Within HSE06, InGa2AlAs4 (I-4) is found to have a calculated energy band gap of 1.43 eV.
the (010) Pd<sub>3</sub>CuZn surface (#63) (film 8.3 angstroms in thickness) was studied in HSE06, where its calculated energy band gap equals 0.00 eV.
Within HSE06+D3, a sheet of LuH2Br (R-3m) (1 layer) is found to have a calculated energy band gap of 2.46 eV.
Mg<sub>2</sub>GeO<sub>4</sub> (#227) was studied in DD-r²SCANH, where its calculated energy band gap equals 6.93 eV. When Mg2GeO4 (spinel, Fd-3m) is measured, the optical gap is 5.1 eV (film, spectroscopic ellipsometry).
the (100) ScAlGe surface (#63) (film 9.8 angstroms in thickness) was studied in sX-LDA, where its calculated energy band gap equals 0.00 eV.
AlSnO<sub>3</sub> (#162) was studied in r²SCAN+D3(BJ)-ATM, where its calculated energy band gap equals 2.70 eV.
Within HSE06, Cr<sub>2</sub>Pd<sub>6</sub>Ni (#69) (remark: not the ground state) is found to have a calculated energy band gap of 0.00 eV.
the (11-20) In<sub>4</sub>AlAs<sub>3</sub>Sb<sub>2</sub> surface (#160) (film 8.7 angstroms in thickness) was studied in HSE12, where its calculated energy band gap equals 1.68 eV.
Cu2O (Cmcm) was studied in HSE12s, where its calculated energy band gap equals 2.16 eV. Measurements on Cu2O (Pn-3m) find a band gap of 2.1 eV (298 K).
RbNa<sub>5</sub>As<sub>2</sub> (#156) was studied in M11, where its calculated energy band gap equals 4.69 eV.
Within HSE06, the (001) Ag<sub>4</sub>Cu surface (#12) (film 11.4 angstroms in thickness) is found to have a calculated energy band gap of 0.00 eV.
Ba<sub>2</sub>CaGa<sub>2</sub>P<sub>4</sub> (#12) was studied in TPSS, where its calculated energy band gap equals 0.31 eV.
B2 PtAl (Pm-3m) was studied in MS1, where its calculated energy band gap equals 0.00 eV. Experimentally, PtAl (cubic chiral B20 (FeSi type), P213) has a band gap of 0 eV (metallic, no gap).
the (110) B<sub>2</sub>NP surface (#26) (film 12.5 angstroms in thickness) was studied in HSE12, where its calculated energy band gap equals 2.07 eV.
the (110) wolframite-type ScTaO<sub>4</sub> surface (film 11.0 angstroms in thickness) was studied in HSE06, where its calculated energy band gap equals 4.91 eV.
Within HSE03, the (100) YbAu<sub>2</sub>Si<sub>2</sub> surface (#139) (film 10.6 angstroms in thickness) is found to have a calculated energy band gap of 0.00 eV.
Within HSE06, the (110) Zr<sub>4</sub>CoAg surface (#123) (film 4.5 angstroms in thickness) is found to have a calculated energy band gap of 0.00 eV.
Ag2Pt2AlGa (Pm) was studied in HSE06, where its calculated energy band gap equals 0.00 eV.
Within r²SCAN+D3(BJ)-ATM, an ultrathin sheet of Hf<sub>3</sub>Ti<sub>2</sub>S<sub>2</sub>Se<sub>8</sub> (#12) (layer count 2) is found to have a calculated energy band gap of 0.30 eV.
The (10-10) surface of Nb6CN2 (P-31m) (4.6 Å film) was studied in vdW-DF3-opt2, where its calculated energy band gap equals 0.00 eV.
Within HSE06, the (100) TiWSi surface (#62) (film 10.0 angstroms in thickness) is found to have a calculated energy band gap of 0.00 eV.
Within LDA, a (100) film of CaAl2Te4 (about 12 Å thick (on the ordered crystal's own axes), with S for the outermost Te) is found to have a calculated energy band gap of 1.91 eV.
the (110) LiMgN surface (#216) (film 8.8 angstroms in thickness) was studied in r²SCAN+rVV10, where its calculated energy band gap equals 1.67 eV. In the lab, bulk LiMgN (alloy, Fm-3m) shows a band gap of 3.3 eV.
the (100) Ni<sub>4</sub>ZnAl surface (#12) (film 7.6 angstroms in thickness) was studied in HSE06, where its calculated energy band gap equals 0.00 eV.